{"compound": "PbSr₃S₄", "space_group": "Pmmm, No. 47", "method": "r2SCAN+rVV10", "computed least direct gap [eV]": 2.62, "computed band gap with spin-orbit coupling [eV]": 1.87}
{"compound": "NaFr₂SbCl₆", "space_group": "Fm3̄m, No. 225", "method": "DFT-HSE06", "computed least direct gap [eV]": 4.08, "computed band gap with spin-orbit coupling [eV]": 3.79, "computed least direct gap with spin-orbit coupling [eV]": 3.98}
{"compound": "SrBa₄Te₅", "space_group": "I4/mmm, No. 139", "method": "DFT-HSE06", "computed least direct gap [eV]": 2.33, "computed band gap with spin-orbit coupling [eV]": 1.99, "computed least direct gap with spin-orbit coupling [eV]": 2.03}
{"compound": "C₁₂H₂₂Co₅O₁₄", "space_group": "P1̄, No. 2", "method": "DFT-HSE06", "computed least direct gap [eV]": 4.66}
{"compound": "HgTlRbCl₄", "space_group": "P2₁/m, No. 11", "method": "DFT-HSE06", "computed least direct gap [eV]": 4.23, "computed band gap with spin-orbit coupling [eV]": 3.96, "computed least direct gap with spin-orbit coupling [eV]": 4.21}
{"compound": "Ca₄AsNTe", "space_group": "Cmcm, No. 63", "method": "DFT-HSE06", "computed least direct gap [eV]": 1.83, "computed band gap with spin-orbit coupling [eV]": 1.41, "computed least direct gap with spin-orbit coupling [eV]": 1.77}
{"compound": "Fe₃Cs₆Br₁₄", "space_group": "P1, No. 1", "method": "DFT-HSE06", "computed least direct gap [eV]": 1.77}
{"compound": "Nb₂MgO₆", "space_group": "Pbcn, No. 60", "measured": "optical gap 4.2 eV (single crystal, 15 K, optical absorption edge)", "method": "DFT-HSE06", "computed least direct gap [eV]": 5.20, "computed band gap with spin-orbit coupling [eV]": 5.20}
{"compound": "In2Te3", "space_group": "Imm2", "measured": "In2Te3 (F-43m): smallest direct gap 1.14 eV (298 K); In2Te3 (sphalerite, high-temperature, F-43m): band gap 1.0 eV (298 K, approximate)", "method": "GW (G₀W₀@r2SCAN)", "computed least direct gap [eV]": 1.17, "quasiparticle weight at valence top": 0.74, "quasiparticle weight at conduction bottom": 0.78, "computed band gap with spin-orbit coupling [eV]": 1.09, "computed least direct gap with spin-orbit coupling [eV]": 1.09}
{"compound": "Ba₂NF", "space_group": "P3̄m1, No. 164", "method": "DFT-r2SCAN", "computed least direct gap [eV]": 1.88}
{"compound": "C28H16Cu2F8N2O10", "space_group": "P-1", "method": "r2SCAN+rVV10", "computed least direct gap [eV]": 2.10}
{"compound": "Cd₃(CO₃)(SeO₃)(OH)₂", "space_group": "Pnma, No. 62", "method": "DFT-HSE06", "computed least direct gap [eV]": 4.96, "computed band gap with spin-orbit coupling [eV]": 4.87}
{"compound": "AlMgLa₃S₇", "space_group": "P6₃, No. 173", "method": "DFT-HSE06", "computed least direct gap [eV]": 3.63, "computed band gap with spin-orbit coupling [eV]": 3.32}
{"compound": "AlMgKSb₂", "space_group": "C2/m, No. 12", "method": "DFT-HSE06", "computed least direct gap [eV]": 1.40, "computed band gap with spin-orbit coupling [eV]": 1.15, "computed least direct gap with spin-orbit coupling [eV]": 1.23}
{"compound": "VO(SeO3)·H2O", "space_group": "P-1", "method": "DFT-HSE06", "computed least direct gap [eV]": 3.76}
{"compound": "C₁₈H₁₆FNO₂S₂", "space_group": "P1̄, No. 2", "method": "DFT-HSE06", "computed least direct gap [eV]": 4.19, "computed band gap with spin-orbit coupling [eV]": 4.16}
{"compound": "ErRbTe₄", "space_group": "P4/nbm, No. 125", "method": "DFT-HSE06", "remark": "4f levels left out", "computed least direct gap [eV]": 1.56, "computed band gap with spin-orbit coupling [eV]": 0.58, "computed least direct gap with spin-orbit coupling [eV]": 1.50}
{"compound": "Ca₂PN₃", "space_group": "Cmce, No. 64", "method": "DFT-HSE06", "computed least direct gap [eV]": 3.94, "computed band gap with spin-orbit coupling [eV]": 3.90}
{"compound": "AuYBa₂O₆", "space_group": "Fm3̄m, No. 225", "method": "DFT-HSE06", "computed least direct gap [eV]": 3.39, "computed band gap with spin-orbit coupling [eV]": 3.32, "computed least direct gap with spin-orbit coupling [eV]": 3.32}
{"compound": "VInO₄-III", "method": "GW (G₀W₀@r2SCAN)", "computed least direct gap [eV]": 5.37, "quasiparticle weight at valence top": 0.75, "quasiparticle weight at conduction bottom": 0.76, "computed band gap with spin-orbit coupling [eV]": 5.37, "computed least direct gap with spin-orbit coupling [eV]": 5.37}
{"compound": "TiSr₂O₄", "space_group": "P2₁/c, No. 14", "measured": "TiSr2O4 (I4/mmm): band gap 3.52 eV (powder, 295 K, diffuse reflectance)", "method": "DFT-HSE06", "computed least direct gap [eV]": 5.91, "computed band gap with spin-orbit coupling [eV]": 5.86}
{"compound": "VCeKCl₆", "space_group": "P3̄1c, No. 163", "method": "DFT-HSE06", "computed least direct gap [eV]": 3.83}
{"compound": "BiCa₄NSe", "space_group": "Cmcm, No. 63", "method": "r2SCAN+rVV10", "computed least direct gap [eV]": 1.43, "computed band gap with spin-orbit coupling [eV]": 0.75}
{"compound": "SnAg₂TeSe₂", "space_group": "Cmc2₁, No. 36", "method": "DFT-HSE06", "computed least direct gap [eV]": 0.75, "computed band gap with spin-orbit coupling [eV]": 0.62, "computed least direct gap with spin-orbit coupling [eV]": 0.62}
{"compound": "ZnInGaO4", "space_group": "Cmcm", "measured": "ZnInGaO4 (R-3m): band gap 3.27 eV (powder, optical gap), band gap 3.5 eV (single crystal)", "method": "GW (G₀W₀@r2SCAN)", "computed least direct gap [eV]": 3.24, "quasiparticle weight at valence top": 0.76, "quasiparticle weight at conduction bottom": 0.84, "computed band gap with spin-orbit coupling [eV]": 3.17, "computed least direct gap with spin-orbit coupling [eV]": 3.24}
{"compound": "BiEuO₂I", "space_group": "P2₁/m, No. 11", "method": "DFT-r2SCAN", "computed least direct gap [eV]": 0.27, "computed band gap with spin-orbit coupling [eV]": 0.00}
{"compound": "Nb₂O₅", "space_group": "P1, No. 1", "measured": "Nb2O5 (amorphous): band gap 3.4 eV; Nb2O5 (orthorhombic, Pbam): band gap 3.5 eV", "method": "DFT-HSE06", "computed least direct gap [eV]": 3.47, "computed band gap with spin-orbit coupling [eV]": 3.04}
{"compound": "Rb2LiTlTe2", "space_group": "Ibam", "method": "DFT-HSE06", "computed least direct gap [eV]": 1.83, "computed band gap with spin-orbit coupling [eV]": 1.57, "computed least direct gap with spin-orbit coupling [eV]": 1.68}
{"compound": "MoNbMnO₆", "space_group": "P4₂nm, No. 102", "method": "r2SCAN+U", "computed least direct gap [eV]": 1.10}
{"compound": "TiCuBaSe₃", "space_group": "Cmcm, No. 63", "method": "DFT-HSE06", "computed least direct gap [eV]": 1.65}
{"compound": "Ra2PBr", "space_group": "R-3m", "method": "DFT-HSE06", "computed least direct gap [eV]": 1.93, "computed band gap with spin-orbit coupling [eV]": 1.79, "computed least direct gap with spin-orbit coupling [eV]": 1.79}
{"compound": "FrIF₆", "space_group": "R3̄, No. 148", "method": "DFT-HSE06", "computed least direct gap [eV]": 5.28, "computed band gap with spin-orbit coupling [eV]": 4.80, "computed least direct gap with spin-orbit coupling [eV]": 4.80}